First-principles data

Calculations on magnesium lutetium oxide (MgLu2O4) (I4/mmm) (on the lattice of MgLa2O4) with GGA-PBE yield an electron effective mass of 0.28 m_e.
As measured, LiNbO3 (hexagonal, R3c) has a formation enthalpy of -1365.2 kJ/mol (298 K). With GGA-PBE, we obtain for paraelectric LiNbO3 (remark: doubtful: it includes the strain energy of another functional's geometry) a formation energy of -2.5 eV/atom.
Calculations on ordered W0.5Mo0.5N (P3m1) with r²SCAN yield a density of states within about 0.2 eV of the Fermi level of 0.644 states/eV per atom and a mean Fermi velocity of 3.654 10⁵ m/s.
Calculations on PbAs2S4 (Pnma) (at 3 GPa) with GGA-PBE yield an electron effective mass of 0.26 m_e.
Measurements on unstrained Pd3Fe (Cu3Au (L1_2) type, ordered, Pm-3m) find an ordered moment of 3 μB (for Fe, extrapolated to 0 K, neutron diffraction and magnetization). Calculations on L12 Pd3Fe (Pm-3m) (+2.4% biaxial strain in the (001) plane) with PW91 yield a density of states within about 0.2 eV of the Fermi level of 0.882 states/eV per atom, a mean Fermi velocity of 3.081 10⁵ m/s, a spin polarisation near the Fermi level of -46.58 % and a largest spin moment on one atom of 3.196 μB.
Calculations on AuCu3-type ScIn3 (Pm-3m) with DFT-LDA yield a bulk modulus of 74 GPa.
Calculations on a 2D form of manganese nickel chloride (MnNiCl4) (on the lattice of CdNiCl4) with GGA-PBE yield an ionization potential of 6.4 eV.
In the lab, Au2Bi (Fd-3m) shows a band gap of 0 eV (a metal, no gap). With HSE06+D3(BJ), we obtain for maldonite (Au2Bi) a calculated band gap of 0.0 eV.
With SevenNet-0 (machine-learned potential), we obtain for the Mn-Ag-Al compound MnAgAl4 (I4/mmm) a bulk modulus of 119 GPa.
With r²SCAN, we obtain for zinc-blende InBi (remark: doubtful: it includes the strain energy of another functional's geometry) an energy relative to the P4/nmm structure of -97.56 meV/atom.
Calculations on Ga4NAs3 (Cmmm) (at 12 GPa) with WC yield a density of states within about 0.2 eV of the Fermi level of 0.342 states/eV per atom.
Calculations on Nb2WCN2 (Pm) with SevenNet-l3i5 (machine-learned potential) yield a formation energy of -0.5 eV/atom.
Calculations on CdIn2GeO6 (P-6m2) with DFT-LDA (remark: doubtful: it includes the strain energy of another functional's geometry) yield a formation energy of -1.6 eV/atom.
Experiment gives YNbO4 (monoclinic fergusonite, C2/c) at ambient pressure a band gap of 4.56 eV (powder, 300 K, diffuse reflectance). Calculations on yttrium niobium oxide (YNbO4) (Cmmm) (at 4.5 GPa) with GW (G0W0 from PBE) yield a calculated band gap of 3.7 eV.
In experiments on W0.75Mo0.25S2 (alloy, P63/mmc), the band gap is 2.27 eV (1 layer, 300 K, scanning tunnelling spectroscopy). With PBE0@PBE, we obtain for ordered W0.75Mo0.25S2 (P-6m2) a calculated band gap of 2.1 eV.
With DFT-LDA, we obtain for Si5GeSb8 (Pm) (remark: doubtful: it includes the strain energy of another functional's geometry) a formation energy of 0.4 eV/atom.
Calculations on ordered GaSe0.875S0.125 (Pm) with HSE06@PBE yield a calculated smallest direct gap of 1.779 eV.
Calculations on MgSiTa2O8 (P2) with GGA-PBEsol yield a shear modulus (Hill average) of 95.26 GPa, a Young's modulus (Hill average) of 247.5 GPa, a Poisson's ratio (Hill average) of 0.299, a longitudinal speed of sound in a polycrystal of 6.700 km/s and a transverse speed of sound in a polycrystal of 3.586 km/s.
With PET-OMat-S (machine-learned potential), we obtain for tungsten titanium vanadium oxide (W2TiVO8) (Immm) (+1.2% biaxial strain in the (001) plane) (remark: not the ground state; doubtful: it relaxed to a cell whose proportions differ from the given one's by over 8%) a volume of 12 Å³/atom.
Calculations on platinum silicide (Pt2Si) (I4/mmm) (+2.4% biaxial strain in the (110) plane) with PET-MAD-S 1.6 (machine-learned potential) (remark: doubtful) yield a lowest optical phonon at the zone centre (negative if imaginary) of 130.5 cm⁻¹.
Calculations on the Co-Ag-Al compound CoAgAl (P3m1) with CHGNet 0.3.0 (machine-learned potential) yield a volume of 15 Å³/atom.
With rigid-ion Morse (force field), we obtain for magnesium titanium oxide (Mg2Ti3O8) (P63mc) (+0.75% uniaxial strain along [0001]) a volume of 11 Å³/atom.
Calculations on gallium sulfide (Ga2S3) (R-3c) with MACE-MPA-0 (machine-learned potential) yield a lowest optical phonon at the zone centre (negative if imaginary) of 57.25 cm⁻¹.
In experiments on Fe (Im-3m), the saturation moment per atom is 2.2 μB (bulk). Calculations on Fe (Im-3m) with DFT-LDA yield a magnetic moment of 2.0 μB/atom.
Calculations on In2CN (R-3m) with GGA-PBEsol yield a volume of 13 Å³/atom.
Calculations on calcium scandium tin oxide (CaSc2SnO6) (R-3) with SevenNet-l3i5 (machine-learned potential) yield a bulk modulus of 121 GPa.
Calculations on hafnium ruthenium vanadium nitride (Hf2Ru2VN5) (I4/mmm) with GGA-PBEsol yield a density of 11.10 g/cm³, a mean distance to the nearest neighbour of 2.089 Å, a lattice constant a of 3.072 Å, a lattice constant c of 21.56 Å and a mean distance from the Ru site to its 6 nearest neighbours of 2.177 Å.
Calculations on W4FeNiB4 (C2/m) (+3% biaxial strain in the (100) plane) with MACE-MPA-0 (machine-learned potential) yield a volume of 11 Å³/atom.
With WC, we obtain for rock-salt PrAs a magnetic moment of 1.0 μB/atom.
With HSE, we obtain for barium titanium ruthenium oxide (Ba2TiRuO6) (Pmm2) a calculated band gap of 0.0 eV.
With HSE06@PBE, we obtain for ordered Cd0.5Hg0.5S (R3m) a calculated smallest direct gap of 0.976 eV.
With PBE+D3(BJ), we obtain for NbMoSSe3 (P3m1) a density of 6.409 g/cm³, a mean distance to the nearest neighbour of 2.517 Å, a lattice constant a of 3.321 Å, a lattice constant c of 12.42 Å and a mean distance from the Nb site to its 6 nearest neighbours of 2.522 Å.